Simulation summary

1. La2Al2Si (space group Cmcm): r²SCAN total magnetic moment per atom 0.10 μB per atom
2. Rb5Ni4O9 (space group Imm2): r²SCAN computed electronic band gap 0.57 eV
3. NH4P (space group P-1): PBE+D3 volume 10.5 A^3/atom
4. LiFeAs (space group P63mc): r²SCAN mass density 4.90 g/cc, energy of cohesion 3.29 eV per atom, DOS at E_F 0.37 per eV per atom
5. Hf2GeO2 (space group P-3m1): r²SCAN volume 14.5 A^3/atom
6. MnNiSi (space group P-62m): r2SCAN+rVV10 (remark: the magnetic order is undecided) site magnetic moment (max.) 3.27 μ_B, saturation magnetization 1.06 T, Fermi-level spin polarization magnitude 18 %, energy advantage of parallel spin alignment over the best alternative arrangement 3 meV per magnetic atom; vs experiment: MnNiSi (Pnma): saturation moment per atom 0.8733 μB (saturation magnetization)
7. Cu4TiSe4 (space group I-42m): r2SCAN+rVV10 incompressibility 74 GPa
8. NaLaEuH6 (space group P3): r²SCAN (remark: the crystal is unstable) decomposition energy per H2 released 0.74 eV per molecule
9. BaYCuFeO5 (space group P4mm): r2SCAN+U mass density 6.10 g/cc, E_compound − E_competing phases -15 meV atom⁻¹
10. Ba3MnO5 (space group I4/mcm): GGA-PBE total magnetic moment per atom 0.00 μB per atom
11. Cs3AlH4I2 (space group P4/nbm): r²SCAN mass density 3.61 g/cc, E_compound − E_competing phases 17 meV atom⁻¹, energy of cohesion 2.62 eV per atom
12. sulvanite Cu3NbS4: r2SCANh total magnetic moment per atom 0.00 μB per atom
13. MoNiAs (space group P-62m): the learned potential PET-OMATPES, at its own relaxed structure and not DFT's V (MLIP-relaxed) 13.32 A^3/atom, energy of formation from structural optimisation using only a machine-learning force field -0.192 eV per atom, E_hull (ML potential only, no DFT relaxation) 43 meV atom⁻¹
14. K2NbI4F2 (space group I4/mmm): r²SCAN computed electronic band gap 1.71 eV
15. Cs2CeInI6 (space group Fm-3m): r2SCAN+U volume 53.4 A^3/atom
16. Mg3ZnO3F2 (space group P3m1): r2SCAN+rVV10 incompressibility 80 GPa
17. Ag3BO3-II (space group R-3c): r²SCAN G-modulus 16 GPa, Young's modulus (Y) 44 GPa
18. AcAgO3 (space group Pm-3m): r²SCAN formation energy per atom -1.83 eV per atom
19. MoF3 (space group R-3): r2SCAN+U computed electronic band gap 4.34 eV
20. NaVF3 (space group Imma): r2SCAN+U site magnetic moment (max.) 2.26 μ_B, saturation magnetization 0.00 T, energy advantage of parallel spin alignment over the best alternative arrangement -7 meV per magnetic atom
21. NaRhP (space group P4/nmm): r2SCAN+rVV10 mass density 5.03 g/cc, energy of cohesion 4.17 eV per atom, DOS at E_F 0.631 per eV per atom
22. KNaSe (space group P-62m): r2SCAN+rVV10 mass density 2.84 g/cc, E_compound − E_competing phases 32 meV atom⁻¹, energy of cohesion 2.87 eV per atom
23. V2P (space group Pnma): r²SCAN G-modulus 113.9 GPa, Young's modulus (Y) 291 GPa
24. Nb5AuBeAl (space group Fmmm): r²SCAN mass density 8.71 g/cc, energy of cohesion 5.56 eV per atom, DOS at E_F 0.83 per eV per atom